Task: estimate the r2SCAN result for D022 TaPt<sub>3</sub>.
Answer: magnetization M 0.00 μB/atom

Q: What does r2SCAN give for MnBe<sub>2</sub>As<sub>2</sub> [P-3m1]?
A: The ρ<sub>calc</sub> is 4.74 g/cm3, the energy above the lowest-energy combination of other phases is 20 meV/atom and the cohesive energy is 3.57 eV atom⁻¹.

Task: estimate the r2SCAN+rVV10 result for Y<sub>3</sub>Ge<sub>5</sub>Br [I-4m2].
Answer: bulk modulus K 66 GPa

Q: What does r2SCAN give for Mn<sub>7</sub>Co [Im-3m]?
A: The atomic volume is 14.0 Å^3/atom.

Task: estimate the r2SCAN result for HfAs2O5 [C2/c].
Answer: ρ<sub>calc</sub> 5.91 g/cm3, energy above the lowest-energy combination of other phases 39 meV/atom and cohesive energy 5.47 eV atom⁻¹

Q: What does r2SCAN give for Al<sub>2</sub>C [R-3m]?
A: The ρ<sub>calc</sub> is 2.76 g/cm3, the energy above the lowest-energy combination of other phases is 143 meV/atom, the cohesive energy is 4.96 eV atom⁻¹ and the DOS at the Fermi level is 0.16 per eV per atom.

Q: What does r2SCAN give for Th<sub>4</sub>Os<sub>3</sub> [I-43d]?
A: The bulk modulus K is 108 GPa.

Task: estimate the r2SCAN result for PtGa3 [Cmcm].
Answer: ρ<sub>calc</sub> 9.59 g/cm3, energy above the lowest-energy combination of other phases 65 meV/atom, cohesive energy 3.96 eV atom⁻¹ and DOS at the Fermi level 0.25 per eV per atom

Q: What does HSE06 give for ZnRe<sub>2</sub>N<sub>4</sub> [Pnnm]?
A: The calculated lowest direct bandgap is 2.68 eV and the calculated SOC-corrected band gap is 1.04 eV.

Q: What does r2SCAN give for Sc2InO [Cmcm]?
A: The magnetization M is 0.00 μB/atom.

Task: estimate the r2SCAN+rVV10 result for VS (vanadium monosulfide) [Pmmn].
Answer: flatness of the crystal's equilibrium form 1.05

Task: estimate the r2SCAN result for TiTaN2 [P-6m2].
Answer: maximum magnetic moment on an individual atom 0.50 μB, J<sub>s</sub> 0.27 T, modulus of the electron spin polarization P(E<sub>F</sub>) 75 % and energy by which FM order is favored over the best competing order 7.3 meV per magnetic atom

Task: estimate the HSE06 result for OsW<sub>7</sub>O<sub>24</sub> [P1].
Answer: atomic volume 13.7 Å^3/atom

Q: What does a hybrid's calculation of manganese's light (HSE06 ΔSCF on r2SCAN+U's structure, scaled to measurement) give for ZnGeTeO6 [P312]?
A: The E<sub>em</sub>(Mn²⁺) is 2.1 eV.

Q: What does r2SCAN give for KNa<sub>10</sub>Al<sub>11</sub>O<sub>22</sub> [Cm]?
A: The modulus of rigidity is 47 GPa and the Young's modulus E is 119 GPa.

Q: What does HSE06 give for Mg<sub>3</sub>Ga<sub>4</sub>O<sub>9</sub> [C2/m]?
A: The calculated lowest direct bandgap is 3.94 eV and the calculated SOC-corrected band gap is 3.94 eV.

Q: What does HSE06+D3 give for BAs (boron arsenide) [R3m]?
A: The calculated lowest direct bandgap is 3.31 eV, the calculated SOC-corrected band gap is 1.71 eV and the energy above the lowest-energy combination of other phases is 7 meV/atom.
Measurements on BAs (F-43m) find a smallest direct gap of 4.12 eV (298 K, ellipsometry). Measurements on BAs (zincblende, F-43m) find a band gap of 1.82 eV.

Q: What does r2SCAN give for TiGeO<sub>4</sub> [Cmmm]?
A: The calculated bandgap energy is 1.69 eV.

Q: What does r2SCAN give for Si<sub>2</sub>C (disilicon carbide) [P4<sub>2</sub>/ncm]?
A: The ρ<sub>calc</sub> is 2.70 g/cm3, the energy above the lowest-energy combination of other phases is 231 meV/atom and the cohesive energy is 5.62 eV atom⁻¹.

Task: estimate the r2SCAN result for SiS<sub>2</sub> (silicon disulfide) [I-42d].
Answer: ρ<sub>calc</sub> 1.15 g/cm3, energy above the lowest-energy combination of other phases 20 meV/atom and cohesive energy 4.27 eV atom⁻¹
Measurements on SiS2 (Ibam) find a cohesive energy of 4.21 eV per atom (heats of formation). Measurements on SiS2 (orthorhombic, Ibam) find a density of 2.02 g/cm³.

Task: estimate the r2SCAN+rVV10 result for LiAl<sub>2</sub>SbTe<sub>2</sub> [Cmc2<sub>1</sub>].
Answer: ρ<sub>calc</sub> 4.11 g/cm3, energy above the lowest-energy combination of other phases 11 meV/atom and cohesive energy 3.44 eV atom⁻¹

Task: estimate the r2SCAN+rVV10 result for the (10-1) surface of HfSe2S [P21/m].
Answer: E<sub>surf</sub> 0.31 J/m^2

Task: estimate the r2SCANh result for Ga26BiAs27 [F-43m].
Answer: E<sub>form</sub> -0.43 eV atom⁻¹

Task: estimate the r2SCAN+rVV10 result for IrAsTe [P2<sub>1</sub>3].
Answer: E<sub>form</sub> -0.51 eV atom⁻¹

Q: What does r2SCAN+rVV10 give for the (321) surface of TlSe-type InGaTe2 [I4/mcm]?
A: The E<sub>surf</sub> is 0.35 J/m^2.

Task: estimate the r2SCAN result for CuMn2Te6 [Pbca].
Answer: E<sub>form</sub> -0.27 eV atom⁻¹

Task: estimate the r2SCAN+rVV10 result for Y<sub>3</sub>ZrN<sub>4</sub> [Cmmm].
Answer: bulk modulus K 197 GPa

Task: estimate the r2SCAN result for Th<sub>3</sub>As<sub>5</sub>S [P2<sub>1</sub>/c].
Answer: atomic volume 24.1 Å^3/atom

Task: estimate the r2SCAN result for MoIr<sub>2</sub> [Pnma].
Answer: rms Fermi velocity 4.53 10⁵ m/s, intraband plasma frequency for a-axis polarisation 4.44 eV, plasma energy along the b direction 3.31 eV and plasma energy along the c direction 3.57 eV

Task: estimate the r2SCAN result for TaW<sub>10</sub>Mo<sub>3</sub>As [P4mm].
Answer: elongation of the equilibrium crystal habit 1, flatness of the crystal's equilibrium form 12.44, percentage area of the main crystallographic form in the equilibrium habit 87 %, average surface energy of the equilibrium crystal shape 0.61 J/m^2 and sphericity of the equilibrium crystal shape 0.39

Task: estimate the r2SCAN+rVV10 result for a (221) slab of CaCl<sub>2</sub> (calcium chloride) [Pa-3].
Answer: E<sub>surf</sub> 0.44 J/m^2

Q: What does r2SCAN give for a (0001) slab of NaNbO<sub>2</sub> [P6<sub>3</sub>/mmc]?
A: The E<sub>surf</sub> is 1.16 J/m^2.